Computed values

compound	symmetry	system	functional	result	experiment
LaPt2Cu2	P4/mmm	-	vdW-DF3-opt2	lowest optical phonon at the zone centre (negative if imaginary) 41.30 cm⁻¹	-
InGa2PAs2	I-4m2	-	optB88-vdW	volume 24.5 Å³/atom	-
La6IrO12	R-3	-	DFT (PBEsol)	lowest optical phonon at the zone centre (negative if imaginary) 84.45 cm⁻¹	-
Ag2O	Pnma	-	MACE-MPA-0 (machine-learned potential)	volume 14.8 Å³/atom	Ag2O (Pn-3m): volume 17.50 Å³/atom (diffraction)
YTaAl4	F-43m	using the ScTaAl4 cell parameters	optB88-vdW	density of states within about 0.2 eV of the Fermi level 0.304 states/eV per atom	-
ScAgCuMg	F-43m	-	DFT (PBEsol)	density of states within about 0.2 eV of the Fermi level 0.660 states/eV per atom; mean Fermi velocity 5.187 10⁵ m/s; shear modulus (Hill average) 34.45 GPa; Young's modulus (Hill average) 91.13 GPa; elastic constant C11 111.8 GPa; elastic constant C12 72.65 GPa	-
Hf2N2Te	Immm	-	MACE-MPA-0+D3(BJ) (machine-learned potential)	volume 18.3 Å³/atom	-
LuMnNiGe2	I-4m2	-	r2SCAN meta-GGA	magnetic moment 0.81 μB/atom	-